Ge2SnSiO8 (Pmmm), +2% axial strain in the [001] direction / rigid-ion Morse (force field) / volume 10 Å³ per atom
C3H5N9 (P-1), at 1.5 GPa / PET-MAD-S 1.6+D3(BJ) (machine-learned potential) / volume 9 Å³ per atom [expt.: C3H5N9 (P-1) at ambient pressure: volume 9.92 Å³/atom (150 K, diffraction)]
ordered Cd0.25Hg0.75S (Pmm2) / DFT (r2SCAN) / volume 26 Å³ per atom
Co4CuSe8 (F-43m), +0.5% (111) biaxial strain / DFT (r2SCAN) / volume 19 Å³ per atom